{"compound": "orthorhombic Zr₅TiN₆", "space_group": "Pmmm, orthorhombic", "method": "optB88-vdW", "D(E) averaged from about 0.4 eV below to about 0.4 eV above E_F [states/eV per atom]": 0.355}
{"compound": "monoclinic Cu₆Al₅", "space_group": "C2/c, monoclinic", "system": "(001) in-plane biaxial strain of +2%", "method": "r2SCAN", "D(E) averaged from about 0.4 eV below to about 0.4 eV above E_F [states/eV per atom]": 0.318}
{"compound": "monoclinic ordered PdSe₁.₅S₀.₅", "space_group": "Pc, monoclinic", "system": "under 3 GPa pressure", "method": "r2SCAN", "D(E) averaged from about 0.4 eV below to about 0.4 eV above E_F [states/eV per atom]": 0.540}
{"compound": "tetragonal ReMoO₆", "space_group": "P42₁2, tetragonal", "method": "optB88-vdW", "D(E) averaged from about 0.4 eV below to about 0.4 eV above E_F [states/eV per atom]": 0.164}
{"compound": "cubic Zr₂CN", "space_group": "Fd3̄m, cubic", "method": "LAK", "D(E) averaged from about 0.4 eV below to about 0.4 eV above E_F [states/eV per atom]": 0.237}
{"compound": "RuMoSi4", "space_group": "Cmme", "system": "on the lattice of NbMoSi4", "method": "LDA", "D(E) averaged from about 0.4 eV below to about 0.4 eV above E_F [states/eV per atom]": 0.224}
{"compound": "orthorhombic MgV₂O₄", "space_group": "Imma, orthorhombic", "measured": "MgV2O4 (tetragonally distorted spinel, I-4m2): ordered moment = 0.47 μB (for V, neutron diffraction)", "method": "PBEsol", "D(E) averaged from about 0.4 eV below to about 0.4 eV above E_F [states/eV per atom]": 0.467, "spin polarization ratio near the Fermi energy [%]": 88.43, "max. atomic spin moment m_s [μ_B]": 1.544}
{"compound": "Zr₃AlC₂ MAX phase", "method": "r2SCAN", "D(E) averaged from about 0.4 eV below to about 0.4 eV above E_F [states/eV per atom]": 0.263}